r²SCAN predicts that Fe3Re2Si (P6_3/mmc, #194) has a volume per atom of 12.2 A^3/atom.
r2SCAN+rVV10 predicts that B4GeO8 (C2/c, #15) has a volume per atom of 10.5 A^3/atom.
r2SCAN+D4 predicts that Si4H11Cl3 (P1) has a volume per atom of 16.4 A^3/atom.
r2SCAN+U gives 9R-barium manganite a volume per atom of 13.0 A^3/atom. In the lab, it shows a volume of 12.93 Å³/atom (diffraction).
GGA-PBE predicts that NaCu3HfS4 (P-43m) has a volume per atom of 21.4 A^3/atom.
r2SCAN+rVV10 gives Ba3Br3Ir (Pm-3m, #221) a volume per atom of 37.3 A^3/atom.
GGA-PBE predicts that PdSbSr (Pnma, #62) has a volume per atom of 25.3 A^3/atom.
r2SCAN+rVV10 gives LiGa2BrCl6 (C2) a volume per atom of 27.7 A^3/atom.
r2SCAN+rVV10 predicts that BiCdKO4 (P2_1/m, #11) has a volume per atom of 17.1 A^3/atom.
GGA-PBEsol predicts that P4SiSr2 (I-42d, #122) has a volume per atom of 23.1 A^3/atom.
r²SCAN predicts that GdMg8Ag (C2/m) has a volume per atom of 22.9 A^3/atom.
r²SCAN predicts that Cu2LiP (P-3m1, #164) has a volume per atom of 12.9 A^3/atom.
r²SCAN predicts that Pt2Al (P-62m) has a volume per atom of 15.1 A^3/atom.
r²SCAN predicts that C2Cr2V (Cmcm, #63) has a volume per atom of 9.5 A^3/atom. In experiments on C2Cr2V (Cmcm), the volume is 9.27 Å³/atom (diffraction).
r²SCAN gives Cd4HgO5 (I4/m, #87) a volume per atom of 13.3 A^3/atom.
GGA-PBE gives CsCl-type TbZn a volume per atom of 23.0 A^3/atom. In the lab, TbZn (Pm-3m) shows a volume of 22.58 Å³/atom (diffraction).
r²SCAN predicts that Al2Ca4Ir3Rh3 (P-6m2, #187) has a volume per atom of 17.7 A^3/atom.
r²SCAN predicts that YMnIn (Amm2) has a volume per atom of 23.5 A^3/atom.
r²SCAN predicts that LaMnAgGe2 (I-4m2) has a volume per atom of 20.4 A^3/atom.
r²SCAN predicts that K5Cu4O9 (Immm) has a volume per atom of 17.8 A^3/atom.
r²SCAN predicts that K2YCuSb2 (P-4m2) has a volume per atom of 31.9 A^3/atom.
r²SCAN gives Sm2Zn6Ge3 (P-62m) a volume per atom of 18.2 A^3/atom. As measured, it has a volume of 18.48 Å³/atom (diffraction).
r²SCAN gives N6Pr3Ta2 (I4/mmm, #139) a volume per atom of 14.9 A^3/atom.
r2SCAN+U predicts that LiCrV3O5 (P21/m) has a volume per atom of 9.5 A^3/atom.
r2SCAN+rVV10 gives HgLi2Se2 (P3m1, #156) a volume per atom of 21.0 A^3/atom.
r²SCAN gives NbW9 (P4/mmm, #123) a volume per atom of 16.1 A^3/atom.
r2SCAN+rVV10 gives CsLuSe3Zn (Cmcm, #63) a volume per atom of 28.7 A^3/atom.
r2SCAN+rVV10 predicts that CuGdI5K (C2/c, #15) has a volume per atom of 39.8 A^3/atom.
GGA-PBE gives As2F7La3Mn2 (Imm2, #44) a volume per atom of 18.4 A^3/atom.
r2SCAN+rVV10 gives K2Po2Zn (Ibam, #72) a volume per atom of 37.2 A^3/atom.
r2SCAN+rVV10 predicts that Ba3PbS4 (Pmmm, #47) has a volume per atom of 31.0 A^3/atom.
r²SCAN gives BC4N4Rh (I-4m2, #119) a volume per atom of 17.8 A^3/atom.